Relaxed structures from a DFT study of Pt on Zn's site in ZnS (F-43m)

They can include metastable forms and reference structures, such as a clean host or a free molecule. Learned potentials proposed many of the starting structures, and made any amorphous part.

A periodic cell (PtS27Zn26, charge +2), relaxed in r2SCAN with forces of up to 0.15 eV/Å left:
54
Lattice="-8.0852 0 8.0852 0 8.0852 8.0852 -8.0852 8.0852 0" pbc="T T T"
Zn -2.73 0.092 2.729
Zn -2.675 5.311 2.675
Zn -8.043 5.423 2.713
Zn -8.09 10.781 2.749
Zn -5.276 7.97 2.813
S -4.04 4.008 4.045
S -6.724 6.708 4.1
S -9.417 9.424 4.075
Zn -2.806 7.976 5.276
Zn -5.357 0.092 5.354
Zn -5.406 5.311 5.416
Zn -10.769 5.41 5.401
Zn -8.075 8.082 5.428
Zn -10.762 10.808 5.408
Zn -5.401 10.777 5.403
S -9.423 6.719 6.748
S -4.09 6.715 6.729
S -6.74 9.443 6.744
S -6.767 3.961 6.766
S -12.096 9.424 6.752
S -9.416 12.157 6.753
Zn -2.708 5.426 8.04
Pt -8.083 0.218 8.09
Zn -13.463 5.426 8.127
Zn -8.085 5.381 8.085
Zn -10.745 8.082 8.094
Zn -5.424 8.084 8.078
Zn -13.426 10.78 8.079
Zn -8.084 10.786 8.086
Zn -2.746 10.782 8.086
S -9.403 3.961 9.406
S -12.076 6.711 9.445
S -6.747 6.722 9.423
S -9.428 9.443 9.428
S -4.071 9.428 9.419
S -12.107 12.151 9.442
S -6.752 12.158 9.419
S -9.382 14.936 9.388
S -14.695 9.302 9.562
Zn -8.094 8.083 10.743
Zn -5.403 5.412 10.767
Zn -10.769 10.776 10.767
Zn -5.407 10.809 10.762
S -9.443 6.712 12.077
S -6.752 9.427 12.096
S -12.128 9.459 12.128
S -14.81 12.15 12.149
S -9.446 12.152 12.104
S -12.127 14.832 12.128
Zn -8.084 10.785 13.417
Zn -8.128 5.424 13.458
S -9.555 9.311 14.695
S -12.149 12.152 14.813
S -14.873 14.938 14.871

A periodic cell (PtS27Zn26, charge +2, atomic moments summing to 1.5 μB), relaxed in r2SCAN with forces of up to 0.17 eV/Å left:
54
Lattice="-8.0852 0 8.0852 0 8.0852 8.0852 -8.0852 8.0852 0" pbc="T T T"
Zn -2.72 2.751 0.051
Zn -5.35 5.35 0.063
Zn -2.716 0.052 2.717
Zn -5.381 2.692 2.702
Zn -0.051 2.753 2.727
Zn -8.023 5.349 2.739
Zn -2.709 5.4 2.704
Zn -5.367 8.075 2.721
S -4.042 4.029 4.043
S -6.734 6.745 4.047
S -9.421 9.423 4.042
Zn -0.064 5.351 5.346
Zn -5.371 0.053 5.367
Zn -2.704 2.692 5.383
Zn -8.034 2.751 5.36
Zn -10.763 5.407 5.407
Zn -5.378 5.399 5.379
Zn -8.081 8.09 5.405
Zn -2.713 8.075 5.369
Zn -5.397 10.772 5.399
S -6.739 4.064 6.739
S -9.432 6.743 6.739
S -4.043 6.746 6.735
S -12.132 9.422 6.75
S -6.734 9.428 6.736
S -9.432 12.098 6.737
Zn -5.363 2.752 8.034
Zn -2.735 5.353 8.02
Zn -8.086 5.424 8.085
Zn -10.767 8.089 8.089
Zn -5.403 8.09 8.081
Zn -8.086 10.758 8.085
Pt -8.079 16.118 8.09
S -9.43 4.064 9.433
S -12.127 6.747 9.436
S -6.737 6.744 9.432
S -9.435 9.428 9.435
S -4.038 9.423 9.422
S -14.832 9.451 9.428
S -12.126 12.129 9.444
S -6.738 12.098 9.434
S -9.428 14.773 9.431
Zn -5.407 5.409 10.763
Zn -8.09 8.089 10.764
Zn -10.773 10.772 10.773
S -9.436 6.745 12.124
S -12.125 9.447 12.131
S -6.749 9.423 12.129
S -14.809 12.129 12.13
S -9.444 12.127 12.128
S -12.127 14.815 12.129
S -9.416 9.445 14.836
S -12.127 12.128 14.812
S -14.827 14.772 14.824

A periodic cell (PtS27Zn26, charge +4), relaxed in r2SCAN with forces of up to 0.15 eV/Å left:
54
Lattice="-8.0852 0 8.0852 0 8.0852 8.0852 -8.0852 8.0852 0" pbc="T T T"
Zn -5.338 5.351 0.05
Zn -2.718 2.736 0.068
Zn -5.374 2.731 2.682
Zn -2.714 5.401 2.688
Zn -2.764 0.092 2.78
Zn -0.105 2.753 2.76
Zn -8 5.329 2.782
Zn -5.349 8.026 2.752
S -4.039 4.05 4.043
S -6.743 6.743 4.074
S -9.435 9.427 4.084
Zn -5.325 0.096 5.307
Zn -7.976 2.752 5.327
Zn -0.089 5.333 5.306
Zn -2.74 8.029 5.332
Zn -2.707 2.729 5.401
Zn -10.755 5.408 5.412
Zn -5.368 5.399 5.395
Zn -8.084 8.092 5.438
Zn -5.407 10.764 5.41
S -6.741 4.061 6.747
S -9.437 6.735 6.748
S -12.121 9.424 6.747
S -4.031 6.75 6.751
S -6.737 9.432 6.751
S -9.422 12.132 6.755
Zn -5.367 2.735 8.011
Zn -2.75 5.349 8.035
Zn -8.086 5.43 8.087
Zn -10.756 8.091 8.085
Zn -5.412 8.095 8.083
Zn -8.085 10.77 8.086
Pt -8.085 16.076 8.095
S -9.428 4.057 9.426
S -6.729 6.737 9.422
S -12.138 6.75 9.422
S -14.922 9.39 9.403
S -9.434 9.432 9.422
S -4.043 9.426 9.425
S -12.142 12.106 9.445
S -6.748 12.133 9.419
S -9.424 14.843 9.494
Zn -8.085 8.093 10.729
Zn -5.413 5.41 10.757
Zn -10.76 10.766 10.759
S -9.428 6.748 12.099
S -6.733 9.429 12.083
S -12.128 9.453 12.125
S -14.804 12.11 12.12
S -9.448 12.105 12.143
S -12.129 14.793 12.132
S -12.115 12.11 14.81
S -14.839 14.854 14.766
S -9.318 9.381 14.854

A periodic cell (PtS27Zn26, atomic moments summing to 1.6 μB), relaxed in r2SCAN with forces of up to 0.19 eV/Å left:
54
Lattice="-8.0852 0 8.0852 0 8.0852 8.0852 -8.0852 8.0852 0" pbc="T T T"
Zn -2.692 0.011 2.693
Zn -2.675 5.342 2.678
Zn -8.083 5.423 2.675
Zn -8.058 10.774 2.716
Zn -5.315 8.011 2.771
S -4.04 4.021 4.045
S -9.425 9.426 4.049
S -6.732 6.705 4.073
Zn -2.768 8.017 5.316
Zn -5.393 0.01 5.392
Zn -5.407 5.341 5.411
Zn -10.781 5.395 5.39
Zn -8.082 8.084 5.395
Zn -10.775 10.781 5.396
S -9.428 6.724 6.743
S -4.066 6.706 6.735
S -12.123 9.426 6.746
S -6.735 9.429 6.739
S -9.428 12.131 6.742
S -6.754 3.986 6.757
Pt -8.087 0.288 8.084
Zn -13.498 5.424 8.086
Zn -8.085 5.377 8.085
Zn -2.671 5.425 8.086
Zn -10.776 8.084 8.088
Zn -5.393 8.083 8.082
Zn -13.456 10.772 8.114
Zn -8.085 10.785 8.085
S -9.414 3.987 9.416
S -12.099 6.705 9.437
S -6.741 6.726 9.429
S -9.432 9.428 9.434
S -4.046 9.427 9.426
S -12.106 12.149 9.435
S -6.739 12.129 9.431
S -9.401 14.874 9.408
S -14.679 9.41 9.58
Zn -5.39 5.395 10.78
Zn -8.088 8.083 10.776
Zn -10.779 10.787 10.777
Zn -5.395 10.781 10.776
S -9.435 6.707 12.104
S -12.128 9.448 12.128
S -6.744 9.426 12.124
S -14.819 12.148 12.149
S -9.438 12.151 12.104
S -12.127 14.826 12.128
Zn -8.112 10.78 13.448
Zn -8.085 5.424 13.497
Zn -13.478 10.787 13.478
S -9.576 9.424 14.674
S -12.151 12.15 14.82
S -14.85 14.875 14.853
Zn -10.803 10.778 16.14

A periodic cell (PtS27Zn26, charge -2), relaxed in r2SCAN with forces of up to 0.13 eV/Å left:
54
Lattice="-8.0852 0 8.0852 0 8.0852 8.0852 -8.0852 8.0852 0" pbc="T T T"
Zn -2.437 2.495 0.091
Zn -5.516 8.07 2.556
S -4.037 4.027 4.032
S -6.761 6.714 4.007
S -9.417 9.428 4.05
Zn -2.883 7.852 5.185
Zn -5.42 5.389 5.35
Zn -8.066 8.078 5.38
Zn -10.766 10.78 5.393
Zn -7.972 2.499 5.625
S -4.068 6.644 6.746
S -12.108 9.427 6.741
S -9.414 12.108 6.748
S -6.684 4.086 6.754
S -9.399 6.721 6.753
S -6.702 9.396 6.753
Pt -8.366 1.011 7.788
Zn -8.046 5.394 8.114
Zn -10.773 8.079 8.087
Zn -5.33 8.076 8.102
Zn -13.446 10.806 8.115
Zn -8.059 10.771 8.093
Zn -10.707 13.503 8.152
S -12.148 6.719 9.394
S -14.845 9.513 9.398
S -6.722 12.115 9.427
S -9.385 14.858 9.399
S -9.404 4.081 9.475
S -6.686 6.725 9.472
S -9.405 9.401 9.453
S -4.002 9.393 9.48
S -12.066 12.109 9.469
Zn -10.808 5.389 10.734
Zn -8.173 13.471 10.734
Zn -8.055 8.08 10.826
Zn -16.125 10.808 10.803
Zn -5.384 10.763 10.763
Zn -13.417 13.454 10.823
Zn -10.72 16.081 10.777
Zn -10.74 10.763 10.857
S -12.245 9.364 11.998
S -9.408 6.643 12.085
S -6.669 9.395 12.145
S -14.771 12.113 12.179
S -9.331 12.064 12.17
S -12.059 14.766 12.183
Zn -13.387 10.762 13.505
Zn -10.727 13.363 13.51
Zn -16.096 13.502 13.541
Zn -13.465 16.084 13.519
S -9.926 9.512 14.305
S -12.074 12.071 14.904
S -14.849 14.866 14.853
Zn -13.506 13.482 16.06

A periodic cell (PtS27Zn26, charge -1, atomic moments summing to 0.8 μB), relaxed in r2SCAN with forces of up to 0.20 eV/Å left:
54
Lattice="-8.0852 0 8.0852 0 8.0852 8.0852 -8.0852 8.0852 0" pbc="T T T"
Zn -5.312 7.994 2.747
Zn -8.086 10.746 2.697
S -4.038 4.022 4.041
S -6.729 6.696 4.066
S -9.447 9.425 4.068
Zn -2.747 7.996 5.309
Zn -5.407 5.334 5.411
Zn -8.08 8.083 5.382
Zn -10.779 10.785 5.415
S -9.417 6.715 6.731
S -4.06 6.699 6.732
S -12.121 9.405 6.735
S -6.731 9.42 6.732
S -9.416 12.133 6.736
S -6.749 3.974 6.753
Zn -8.083 5.366 8.084
Zn -10.778 8.069 8.082
Zn -5.38 8.085 8.08
Zn -13.46 10.735 8.118
Zn -2.685 10.742 8.086
Zn -8.079 10.789 8.081
Zn -10.713 13.537 8.096
Pt -8.283 0.636 8.279
S -9.425 4.017 9.431
S -12.107 6.684 9.415
S -6.729 6.718 9.418
S -9.419 9.411 9.421
S -4.061 9.426 9.449
S -12.086 12.14 9.411
S -6.734 12.134 9.419
S -9.385 14.937 9.387
S -14.661 9.446 9.632
Zn -8.096 13.54 10.713
Zn -10.761 5.365 10.762
Zn -8.082 8.069 10.779
Zn -10.765 10.783 10.767
Zn -5.412 10.786 10.776
Zn -13.459 13.46 10.772
Zn -10.767 16.166 10.769
S -9.412 6.685 12.111
S -12.109 9.423 12.106
S -6.727 9.403 12.121
S -14.802 12.116 12.123
S -9.406 12.141 12.085
S -12.108 14.804 12.111
Zn -8.108 10.737 13.453
Zn -13.456 10.778 13.462
Zn -16.085 13.495 13.503
Zn -10.771 13.456 13.458
Zn -13.489 16.105 13.492
S -9.625 9.452 14.65
S -12.115 12.116 14.81
S -14.811 14.823 14.815
Zn -13.5 13.493 16.087

A periodic cell (PtS27Zn26, charge +1, atomic moments summing to 0.8 μB), relaxed in r2SCAN with forces of up to 0.13 eV/Å left:
54
Lattice="-8.0852 0 8.0852 0 8.0852 8.0852 -8.0852 8.0852 0" pbc="T T T"
Zn -2.729 0.071 2.728
Zn -2.664 5.306 2.67
Zn -8.08 5.448 2.686
Zn -8.067 10.746 2.729
Zn -5.273 7.964 2.812
S -4.042 4.019 4.045
S -6.729 6.702 4.092
S -9.424 9.432 4.076
Zn -2.805 7.974 5.281
Zn -5.358 0.071 5.356
Zn -5.417 5.308 5.42
Zn -10.776 5.402 5.394
Zn -8.08 8.079 5.414
Zn -10.76 10.813 5.411
Zn -5.402 10.786 5.403
S -9.422 6.716 6.748
S -4.088 6.706 6.731
S -12.095 9.432 6.746
S -6.743 9.44 6.744
S -6.764 3.953 6.765
S -9.415 12.173 6.754
Pt -8.081 0.272 8.088
Zn -13.483 5.447 8.093
Zn -8.085 5.364 8.085
Zn -2.686 5.447 8.074
Zn -10.756 8.079 8.09
Zn -5.414 8.082 8.081
Zn -13.445 10.745 8.101
Zn -8.084 10.798 8.086
Zn -2.728 10.75 8.068
S -9.403 3.952 9.408
S -12.076 6.701 9.443
S -6.747 6.717 9.423
S -9.427 9.44 9.427
S -4.074 9.435 9.427
S -12.113 12.145 9.433
S -6.753 12.175 9.418
S -9.407 14.968 9.405
S -14.686 9.297 9.57
Zn -5.395 5.403 10.774
Zn -8.09 8.082 10.756
Zn -10.769 10.786 10.767
Zn -5.411 10.816 10.76
S -9.439 6.706 12.082
S -6.744 9.434 12.096
S -12.127 9.462 12.128
S -14.82 12.147 12.144
S -9.438 12.148 12.109
S -12.128 14.828 12.127
Zn -8.104 10.751 13.438
Zn -8.093 5.448 13.484
S -9.564 9.311 14.691
S -12.143 12.147 14.821
S -14.847 14.967 14.852

A periodic cell (PtS27Zn26, charge +1, atomic moments summing to 2.3 μB), relaxed in r2SCAN with forces of up to 0.15 eV/Å left:
54
Lattice="-8.0852 0 8.0852 0 8.0852 8.0852 -8.0852 8.0852 0" pbc="T T T"
Zn -2.708 2.721 0.036
Zn -5.357 5.37 0.034
Zn -2.724 0.047 2.722
Zn -5.39 2.705 2.696
Zn -0.034 2.722 2.709
Zn -8.055 5.37 2.727
Zn -2.7 5.395 2.701
Zn -5.369 8.069 2.717
S -4.041 4.037 4.043
S -6.737 6.743 4.048
S -9.428 9.431 4.048
Zn -5.363 0.048 5.361
Zn -8.052 2.72 5.378
Zn -2.696 2.705 5.389
Zn -10.771 5.398 5.399
Zn -5.386 5.394 5.383
Zn -0.031 5.372 5.359
Zn -8.085 8.091 5.4
Zn -2.713 8.068 5.372
Zn -5.393 10.777 5.393
S -6.739 4.054 6.739
S -9.431 6.737 6.738
S -4.05 6.743 6.737
S -12.12 9.431 6.742
S -6.735 9.431 6.736
S -9.427 12.124 6.743
Zn -5.376 2.723 8.048
Zn -8.086 5.408 8.085
Zn -2.727 5.372 8.05
Zn -10.769 8.091 8.086
Zn -5.401 8.091 8.085
Zn -8.085 10.771 8.085
Pt -8.081 16.131 8.088
S -9.431 4.053 9.434
S -12.12 6.743 9.435
S -6.737 6.737 9.433
S -14.811 9.446 9.442
S -9.434 9.431 9.436
S -4.049 9.432 9.429
S -12.131 12.121 9.437
S -6.742 12.124 9.429
S -9.468 14.791 9.468
Zn -5.4 5.4 10.77
Zn -8.086 8.091 10.769
Zn -10.777 10.777 10.777
S -9.431 6.743 12.123
S -12.125 9.439 12.13
S -6.742 9.432 12.123
S -14.816 12.121 12.124
S -9.438 12.118 12.134
S -12.127 14.814 12.129
S -9.438 9.442 14.82
S -12.122 12.118 14.818
S -14.784 14.79 14.789

A periodic cell (PtS27Zn26, charge +3, atomic moments summing to 0.8 μB), relaxed in r2SCAN:
54
Lattice="-8.0852 0 8.0852 0 8.0852 8.0852 -8.0852 8.0852 0" pbc="T T T"
Zn -2.729 2.717 0.045
Zn -5.349 5.382 0.045
Zn -5.393 2.73 2.686
Zn -0.055 2.719 2.735
Zn -8.034 5.379 2.746
Zn -2.697 5.373 2.692
Zn -2.752 0.091 2.756
Zn -5.331 8.021 2.759
S -4.041 4.037 4.045
S -6.735 6.737 4.071
S -9.424 9.429 4.073
Zn -5.335 0.091 5.327
Zn -8.037 2.719 5.349
Zn -0.053 5.381 5.34
Zn -2.752 8.026 5.328
Zn -2.692 2.728 5.4
Zn -10.761 5.404 5.408
Zn -5.387 5.374 5.395
Zn -8.08 8.087 5.426
Zn -5.404 10.771 5.406
S -6.749 4.023 6.749
S -9.428 6.731 6.745
S -4.059 6.741 6.74
S -12.107 9.428 6.746
S -6.74 9.438 6.745
S -9.417 12.148 6.753
Zn -5.357 2.717 8.035
Zn -2.735 5.384 8.038
Zn -8.085 5.406 8.084
Zn -10.752 8.087 8.088
Zn -5.418 8.089 8.083
Zn -8.083 10.779 8.087
Pt -8.08 16.137 8.09
S -9.421 4.023 9.421
S -12.108 6.737 9.432
S -6.742 6.732 9.426
S -14.824 9.345 9.438
S -9.429 9.439 9.426
S -4.062 9.43 9.426
S -12.127 12.123 9.442
S -6.75 12.149 9.421
S -9.432 14.874 9.447
Zn -8.088 8.091 10.744
Zn -5.41 5.405 10.761
Zn -10.765 10.77 10.766
S -9.433 6.74 12.102
S -6.744 9.432 12.1
S -12.128 9.456 12.127
S -14.812 12.122 12.128
S -9.446 12.123 12.127
S -12.127 14.806 12.128
S -9.427 9.35 14.823
S -12.127 12.123 14.813
S -14.817 14.874 14.814

A periodic cell (PtS27Zn26, charge -1, atomic moments summing to 0.8 μB), relaxed in r2SCAN with forces of up to 0.18 eV/Å left:
54
Lattice="-8.0852 0 8.0852 0 8.0852 8.0852 -8.0852 8.0852 0" pbc="T T T"
Zn -2.693 5.385 2.691
S -4.041 4.021 4.044
S -6.732 6.72 4.043
S -9.426 9.417 4.032
Zn -5.392 5.385 5.394
Zn -8.079 8.082 5.379
Zn -10.786 10.753 5.388
Zn -8.078 13.485 5.415
S -6.736 4.031 6.74
S -9.431 6.734 6.74
S -4.037 6.72 6.734
S -12.142 9.417 6.747
S -6.734 9.421 6.738
S -9.441 12.098 6.73
Pt -8.086 0.189 8.084
Zn -8.085 5.384 8.085
Zn -10.793 8.081 8.091
Zn -5.377 8.081 8.079
Zn -13.475 10.788 8.117
Zn -8.085 10.782 8.085
Zn -10.75 13.489 8.096
Zn -5.419 13.488 8.074
S -9.432 4.031 9.433
S -12.131 6.72 9.438
S -6.737 6.734 9.431
S -9.433 9.421 9.435
S -4.026 9.417 9.426
S -12.109 12.147 9.438
S -6.727 12.097 9.442
S -9.392 14.792 9.404
S -14.726 9.5 9.538
Zn -10.734 16.134 10.735
Zn -13.468 8.093 10.79
Zn -8.091 8.081 10.791
Zn -16.144 10.792 10.786
Zn -10.785 10.787 10.784
Zn -5.384 10.753 10.782
Zn -13.468 13.481 10.786
Zn -8.092 13.484 10.756
S -9.437 6.72 12.13
S -12.126 9.44 12.128
S -6.743 9.418 12.139
S -14.815 12.147 12.146
S -9.438 12.146 12.111
S -12.127 14.837 12.129
Zn -10.787 8.095 13.466
Zn -13.471 10.787 13.471
Zn -8.111 10.792 13.47
Zn -10.787 13.48 13.469
Zn -13.522 16.135 13.519
S -9.528 9.502 14.72
S -12.145 12.147 14.818
S -14.859 14.791 14.854
Zn -10.781 10.79 16.139

A periodic cell (PtS27Zn26, charge -1, atomic moments summing to 0.8 μB), relaxed in r2SCAN with forces of up to 0.23 eV/Å left:
54
Lattice="-8.0852 0 8.0852 0 8.0852 8.0852 -8.0852 8.0852 0" pbc="T T T"
Zn -8.039 5.33 2.749
Zn -2.703 5.379 2.683
S -4.037 4.018 4.048
S -9.429 9.402 4.047
S -6.718 6.713 4.064
Zn -8.047 2.759 5.342
Zn -5.376 5.385 5.407
Zn -8.085 8.064 5.39
Zn -2.681 8.067 5.394
Zn -10.799 10.733 5.392
Zn -5.392 10.776 5.389
Zn -8.098 13.464 5.41
S -9.442 6.718 6.749
S -4.029 6.71 6.746
S -6.739 9.407 6.747
S -9.45 12.073 6.73
S -6.718 4.035 6.753
S -12.153 9.401 6.755
Pt -0.482 7.98 7.931
Zn -8.089 5.373 8.089
Zn -10.807 8.064 8.101
Zn -5.377 8.068 8.08
Zn -8.096 10.764 8.091
Zn -10.774 13.442 8.091
Zn -5.466 13.503 8.09
Zn -13.519 10.73 8.154
S -9.433 4.018 9.438
S -12.156 6.717 9.446
S -6.74 6.727 9.434
S -14.849 9.402 9.439
S -9.445 9.411 9.442
S -3.998 9.383 9.425
S -12.15 12.102 9.445
S -6.723 12.066 9.454
S -9.446 14.633 9.532
Zn -13.52 8.13 10.761
Zn -8.098 8.072 10.789
Zn -16.127 10.743 10.764
Zn -5.345 10.733 10.774
Zn -10.811 10.765 10.796
Zn -13.485 13.458 10.791
Zn -10.738 16.105 10.781
S -9.442 6.703 12.121
S -12.15 9.412 12.134
S -6.736 9.418 12.116
S -14.835 12.117 12.144
S -9.462 12.125 12.127
S -12.166 14.819 12.154
Zn -10.806 13.47 13.483
Zn -13.551 16.142 13.532
S -9.503 9.574 14.634
S -12.171 12.145 14.838
S -14.926 14.821 14.86
Zn -10.775 10.784 16.142

A periodic cell (PtS27Zn26, charge -2), relaxed in r2SCAN with forces of up to 0.17 eV/Å left:
54
Lattice="-8.0852 0 8.0852 0 8.0852 8.0852 -8.0852 8.0852 0" pbc="T T T"
Zn -2.503 2.564 0.106
Zn -0.062 2.612 2.579
Zn -5.386 8.013 2.703
S -4.04 4.038 4.04
S -6.749 6.693 4.044
S -9.457 9.406 4.041
Zn -2.752 7.981 5.332
Zn -8.048 2.651 5.399
Zn -5.402 5.38 5.397
Zn -8.085 8.082 5.368
Zn -10.769 10.78 5.389
S -6.726 4.042 6.734
S -9.433 6.718 6.723
S -12.115 9.411 6.712
S -6.725 9.404 6.733
S -9.419 12.112 6.736
S -4.048 6.686 6.75
Zn -8.073 5.393 8.082
Zn -10.788 8.076 8.081
Zn -5.359 8.086 8.088
Zn -13.471 10.762 8.073
Zn -8.075 10.776 8.08
Zn -10.707 13.504 8.148
Pt -8.301 1.013 8.189
S -12.131 6.706 9.41
S -6.712 6.722 9.441
S -9.424 9.407 9.432
S -12.097 12.119 9.422
S -6.73 12.113 9.423
S -9.389 14.86 9.392
S -9.438 4.129 9.469
S -4.031 9.4 9.471
S -14.633 9.508 9.575
Zn -8.149 13.502 10.708
Zn -10.792 5.427 10.785
Zn -8.077 8.076 10.794
Zn -10.784 10.771 10.792
Zn -5.387 10.775 10.766
Zn -13.472 13.416 10.805
Zn -10.746 16.071 10.756
S -9.407 6.694 12.127
S -12.139 9.381 12.1
S -6.693 9.4 12.12
S -14.838 12.074 12.129
S -9.402 12.109 12.099
S -12.118 14.765 12.143
Zn -13.434 10.785 13.472
Zn -10.786 13.393 13.482
Zn -16.077 13.484 13.514
Zn -13.501 16.077 13.515
S -9.653 9.522 14.523
S -12.089 12.062 14.881
S -14.843 14.832 14.852
Zn -13.5 13.477 16.074

A periodic cell (PtS64Zn63, atomic moments summing to 1.6 μB), relaxed in r2SCAN:
128
Lattice="-10.7802 0 10.7802 0 10.7802 10.7802 -10.7802 10.7802 0" pbc="T T T"
Zn -2.684 0.003 2.684
Zn -10.778 8.122 2.671
Zn -5.375 8.059 2.691
Zn -10.755 13.463 2.709
Zn -7.998 10.726 2.782
S -4.038 4.033 4.04
S -6.736 6.726 4.044
S -12.122 12.122 4.045
S -9.425 9.415 4.064
Zn -5.39 0.005 5.39
Zn -5.389 5.38 5.39
Zn -13.473 8.087 5.388
Zn -8.089 8.059 5.405
Zn -2.69 8.059 5.375
Zn -10.777 10.78 5.393
Zn -5.39 10.756 5.389
Zn -13.471 13.473 5.391
Zn -8.079 13.475 5.397
S -6.74 4.033 6.741
S -9.438 6.714 6.749
S -4.042 6.726 6.738
S -12.125 9.427 6.74
S -6.739 9.415 6.741
S -14.819 12.124 6.741
S -9.429 12.124 6.739
S -12.123 14.822 6.74
Zn -2.782 10.727 7.997
Zn -8.096 0.003 8.096
Zn -13.478 5.396 8.082
Zn -8.101 5.361 8.101
Zn -16.172 8.087 8.087
Zn -10.779 8.081 8.086
Zn -5.404 8.059 8.09
Zn -13.473 10.777 8.087
Zn -8.083 10.776 8.083
Zn -16.17 13.473 8.089
Zn -10.778 13.475 8.086
Zn -5.398 13.475 8.078
Zn -13.47 16.172 8.09
S -9.446 3.998 9.445
S -12.125 6.729 9.436
S -6.748 6.715 9.438
S -14.821 9.427 9.435
S -9.432 9.427 9.433
S -4.062 9.416 9.426
S -17.516 12.122 9.439
S -12.126 12.124 9.434
S -6.738 12.124 9.43
S -14.821 14.822 9.437
S -9.432 14.824 9.433
S -12.125 17.526 9.435
Pt -10.783 0.281 10.778
Zn -10.78 5.376 10.78
Zn -18.89 8.123 10.782
Zn -13.474 8.081 10.781
Zn -8.086 8.081 10.78
Zn -2.669 8.123 10.779
Zn -16.168 10.779 10.784
Zn -10.78 10.778 10.78
Zn -5.392 10.78 10.777
Zn -18.853 13.462 10.806
Zn -13.474 13.474 10.782
Zn -8.086 13.475 10.779
Zn -2.711 13.464 10.752
Zn -16.158 16.178 10.788
Zn -10.78 16.175 10.78
S -12.115 3.997 12.114
S -14.811 6.714 12.122
S -9.435 6.729 12.125
S -17.497 9.415 12.136
S -12.127 9.428 12.128
S -6.739 9.428 12.125
S -14.821 12.124 12.131
S -9.433 12.124 12.127
S -4.043 12.123 12.122
S -17.506 14.828 12.138
S -12.127 14.823 12.128
S -6.739 14.822 12.124
S -14.804 17.538 12.123
S -9.434 17.526 12.126
S -12.087 20.271 12.09
S -20.08 12.104 12.263
Zn -13.459 5.36 13.459
Zn -8.083 5.395 13.478
Zn -10.781 8.081 13.474
Zn -5.388 8.087 13.473
Zn -13.477 10.776 13.477
Zn -8.087 10.778 13.473
Zn -16.163 13.475 13.481
Zn -10.782 13.475 13.474
Zn -5.39 13.474 13.471
Zn -13.473 16.178 13.473
Zn -8.089 16.172 13.471
S -12.122 6.714 14.812
S -14.82 9.415 14.82
S -9.434 9.427 14.821
S -12.13 12.124 14.822
S -6.74 12.125 14.82
S -20.202 14.829 14.835
S -14.819 14.833 14.818
S -9.436 14.822 14.822
S -17.516 17.523 14.825
S -12.123 17.538 14.804
S -14.817 20.218 14.817
S -17.483 12.135 14.858
Zn -8.087 8.087 16.172
Zn -10.783 10.78 16.168
Zn -13.482 13.475 16.162
Zn -8.088 13.474 16.17
Zn -21.552 16.178 16.183
Zn -16.171 16.172 16.17
Zn -10.789 16.179 16.157
S -12.134 9.416 17.497
S -14.859 12.135 17.481
S -9.438 12.123 17.516
S -17.522 14.833 17.521
S -12.14 14.831 17.503
S -20.217 17.537 17.536
S -14.825 17.523 17.515
S -17.523 20.218 17.523
Zn -10.807 13.465 18.847
Zn -10.781 8.122 18.89
Zn -18.868 16.178 18.868
S -12.264 12.11 20.075
S -14.836 14.83 20.201
S -17.536 17.538 20.218
S -20.252 20.271 20.252
Zn -16.184 16.179 21.551
